Simulation summary

When a germanium substitutional on silicon (3-fold site) in orthorhombic ordered Si0.5Sn0.5 [Ama2, No. 40] (1/16 substitution) is calculated with GGA-PBE (remark: doubtful: it includes the strain energy of another functional's geometry), the substitution energy is -0.28 eV.
We ran PET-OMat-S (machine-learned potential) on L10 FePt (110) (thickness t = 7.6 Å) and found that its specific surface energy is 2.21 J m⁻².
When an oxygen substitutional on nitrogen (next to 3 Nb and 3 Ta) in hexagonal ordered Ta0.25Nb0.75N [P-6m2, No. 187] (1/16 substitution) is calculated with GGA-PBEsol, the electronic DOS in a window of about ±0.4 eV centered on the Fermi energy is 0.175 states/eV per atom.
We ran r²SCAN on a (11-20) film of MoB2 (about 11 Å thick, with W for the outermost Mo) and found that its workfunction is 5.27 eV.
We ran r²SCAN on a nitrogen substitutional on oxygen (4-fold site) in α-LiBO2 (1/16 substitution) and found that its total spin magnetic moment of the cell is 1 Bohr magnetons and its largest single-site spin moment (m_max) is 0.604 Bohr magnetons.
We ran PET-OMat-S (machine-learned potential) on monoclinic FeCo2Pd2 [C2/m, No. 12] and found that its bulk modulus K is 164 GPa.
When cubic InAs [F-43m, No. 216] is calculated with GGA-PBE, the bulk modulus K is 48 GPa. Experimentally, it has a bulk modulus of 57.9 GPa (zincblende).
When a two-dimensional (2D) nanosheet of Sb2Se3 is calculated with r²SCAN, the valence band maximum below the vacuum level is 5.39 eV.
We ran r²SCAN+D3(BJ) on a neutral sulfur antisite on the selenium site in a sheet of ordered GaSe0.5S0.5 (36-atom host supercell, chemical potentials taken from the elemental phases) (remark: doubtful: it includes the strain energy of another functional's geometry) and found that its E_form is -0.35 eV.
When orthorhombic PbF2 [P212121, No. 19] is calculated with GGA-PBE (remark: doubtful: it includes the strain energy of another functional's geometry), the enthalpy of formation is -2.38 eV/atom. Measurements on PbF2 (phase not stated) find a formation enthalpy of -664 kJ/mol, or -2.294 eV/atom (298 K).
When monoclinic TiVSi4 (001) [P2/c, No. 13] (thickness t = 8.1 Å) is calculated with rev-vdW-DF2 (remark: doubtful: it includes the strain energy of another functional's geometry), the specific surface energy is 2.53 J m⁻².
When MnP-type NiGe (100) (thickness t = 7.9 Å) is calculated with rSCAN, the workfunction is 4.84 eV.
We ran GGA-PBEsol on a neutral missing arsenic atom (next to 1 Ga and 3 In) in trigonal In2GaAs2Sb [P3m1, No. 156] (24-atom host supercell, chemical potentials taken from the elemental phases) and found that its E_form is 2.17 eV.
We ran r²SCAN on a two-dimensional (2D) nanosheet of beta-V2O5 [P21/m, No. 11] (layer number N = 1) and found that its calculated band gap is 1.91 eV. Experiment gives bulk V2O5 (orthorhombic alpha-V2O5, Pmmn) an optical gap of 2.47 eV (powder, UV-Vis absorption).
We ran GGA-PBEsol on chalcopyrite AgAlS2 (110) (thickness t = 9.9 Å) and found that its valence band maximum below the vacuum level is 6.07 eV.
We ran GGA-PBE on rhombohedral ordered Zn0.5Hg0.5S0.5Te0.5 (11-20) [R3m, No. 160] (thickness t = 6.5 Å) and found that its electron affinity is 4.41 eV.
When the (001) surface of pyrite-type PtP2 [Pa-3] (5.7 Å film) is calculated with r²SCAN, the calculated band gap is 0.62 eV.
When a neutral Ge vacancy in Si4Ge3C [P-43m] (32-atom cell) is calculated with GGA-PBEsol, the electronic DOS in a window of about ±0.4 eV centered on the Fermi energy is 0.244 states/eV per atom.
When tetragonal RuCuAl4 [I422, No. 97] is calculated with PET-MAD-S 1.6 (machine-learned potential), the wavenumber of the lowest-lying optical phonon at the Brillouin zone centre (negative if imaginary) is 130.9 cm-1.
When a two-dimensional (2D) nanosheet of rhombohedral Zn2PBr [R3m, No. 160] (layer number N = 1) is calculated with PBE+D3(BJ) (remark: doubtful), the electron affinity is 3.69 eV.
We ran LDA on a two-dimensional (2D) nanosheet of monoclinic VSnS4 [P2/m, No. 10] (2L) and found that its net magnetic moment μ is 0.11 μB/atom.
We ran GGA-PBE on trigonal CoCu (10-10) [P-3m1, No. 164] (thickness t = 4.4 Å) and found that its electronic DOS in a window of about ±0.2 eV centered on the Fermi energy is 0.904 states/eV per atom, its spin polarization near E_F is -67.83 % and its largest single-site spin moment (m_max) is 1.851 Bohr magnetons.
When GaAlAsSb [P3m1] is calculated with GGA-PBE, the cell volume per atom is 26.7 Å^3/atom.
When the (10-11) surface of ZrCo6Ge6 [P6/mmm] (7.6 Å film) is calculated with r²SCAN (remark: doubtful: it includes the strain energy of another functional's geometry), the specific surface energy is 1.66 J m⁻².
We ran GGA-PBEsol on tetragonal MgAg3 (100) [I4/mmm, No. 139] (thickness t = 8.2 Å) and found that its mean nearest-neighbour distance is 2.841 Å, its vertical distance between the film's topmost and bottommost nuclei is 6.142 Å and its separation of the closest pair of atoms is 2.828 Å.
We ran PBE+D3(BJ) on a neutral missing selenium atom (site 5 of 7) in trigonal ordered MoSe1.75Te0.25 [P3m1, No. 156] (supercell of 36 atoms) (remark: doubtful) and found that its total spin magnetic moment of the cell is 0.123 Bohr magnetons and its largest single-site spin moment (m_max) is 0.031 Bohr magnetons.
When BaSrHfTiO6 [I-4] is calculated with SevenNet-0 (machine-learned potential), the cell volume per atom is 13.6 Å^3/atom.
We ran GGA-PBE on rhombohedral ScVC2 (11-20) [R-3m, No. 166] (thickness t = 6.1 Å) and found that its workfunction is 3.35 eV.
When a neutral cobalt antisite on the silicon site in fluorite-type CoSi2 (Si-rich case, periodic cell with 24 atoms) is calculated with PET-OMat-S (machine-learned potential), the E_form is 2.17 eV.
When a two-dimensional (2D) nanosheet of hexagonal WS2 [P63/mmc, No. 194] (2L) is calculated with LDA, the electron affinity is 4.13 eV. In the lab, WS2 (R3m) shows an electron affinity of 3.62 eV (film, 1 layer, inverse photoemission with UPS).
We ran HSE06 on rock-salt BaO [Fm-3m, No. 225] and found that its calculated band gap is 3.37 eV. In experiments on BaO (Fm-3m), the band gap is 4.2 eV (single crystal).
When a nitrogen substitutional on oxygen (6-fold site) in tetragonal Sr2ZrRuO6 [I4/m, No. 87] (with 16.7% nitrogen) is calculated with HSE06, the total spin magnetic moment of the cell is 2.998 Bohr magnetons and the largest single-site spin moment (m_max) is 1.832 Bohr magnetons.